Computed values

When orthorhombic SrCdZnF6 (Cmc21, No. 36) is calculated with r2SCAN meta-GGA, the density is 5.18 g/cm³, the energy above competing phases is 22 meV/atom and the cohesive energy is 4.15 eV/atom. Experimentally, UPt3 (P63/mmc) has an ordered moment of 0.02 μB (for U, neutron scattering). We ran r2SCAN meta-GGA on hexagonal UPt3 and found that its largest atomic moment is 1.74 μB, its magnetisation is 0.31 T, its size of the spin polarisation at Fermi level is 78 % and its lead of parallel spins over the best other order is 14 meV per magnetic atom. When ScAl3 (L12 ordered cubic, Pm-3m) is measured, the formation enthalpy is -174 kJ/mol (300 K). We ran r2SCAN meta-GGA on D022-scandium trialuminide (spin polarization neglected) and found that its formation energy is -0.4 eV per atom. We ran VASP (PBE) on the Ga3InP3As-on-GaAs stack (GaAs strain −1%, cation-first sequence) (remark: positive if it keeps its carrier in the second material) and found that its valence band offset is 0.315 eV and its conduction band offset is 0.144 eV. When H2O adsorbed on MgO(001) under +1% strain is calculated with CCSD(T) embedded in MP2 and periodic PBE-D3, the binding energy is 0.599 eV. When a hexagonal LaRu3B2(10-11) slab (P6/mmm, No. 191) is calculated with DFT (PBE), the surface energy is 1.9 J/m². We ran DFT (PBE) on hexagonal CsPt3 (P63/mmc, No. 194) and found that its volume is 29 Å³ per atom. When Cr(III)-doped Cs2KScF6 pressurized to 7 GPa is calculated with embedded-cluster CASCI(3,5) on r2SCAN orbitals, the ²E level is 1.969 eV, the ⁴T2 absorption is 1.850 eV, the Stokes shift of ⁴T2 is 0.328 eV and the emission energy is 1.522 eV. When Sn knocked out of GaAs at +1.5% strain is calculated with DFT (PBEsol), the energy of the Frenkel pair is 5.08 eV and the pair's relaxation volume is 1.65 Å³. We ran our DFT code (r2SCAN) on SnSe:Na ([Na] = 10^19.95 cm⁻³, growth temperature 700 °C, anion share 1) (remark: in holes, at the solubility limit) and found that its log10 of the doping limit per cm³ is 20.68. When a cubic Sc4Rh7Ge6(111) slab (Im-3m, No. 229) is calculated with learned potential, on a structure that it relaxed and DFT didn't, the adsorption energy of C by a learned potential, on a structure that it relaxed and DFT didn't is 2.75 eV, the adsorption energy of CH3 by a learned potential, on a structure that it relaxed and DFT didn't is 0.20 eV and the adsorption energy of C less that of CH3 by a learned potential, on a structure that it relaxed and DFT didn't is 2.55 eV. We ran r2SCAN+rVV10 on LiSrBi (Pnma) and found that its volume is 29 Å³ per atom. We ran r2SCAN+rVV10 on orthorhombic BaSrHgTe3 (Pnma, No. 62) and found that its net magnetic moment is 0.0 μB per atom. We ran r2SCAN meta-GGA on interstitial O in TiFeCo (Imma) and found that its binding energy of one added O atom is 2.45 eV, its volume that one added O atom takes up is 7.5 Å³ and its change of the cell's net moment with one O atom added is 0.65 μB. We ran r2SCAN meta-GGA on Rb4ZrO4 (P-421c) and found that its density is 4.11 g/cm³, its energy above competing phases is 32 meV/atom and its cohesive energy is 4.39 eV/atom. When B2 LiMg (Pm-3m, No. 221) is calculated with DFT (PBEsol), the formation energy is -0.1 eV per atom.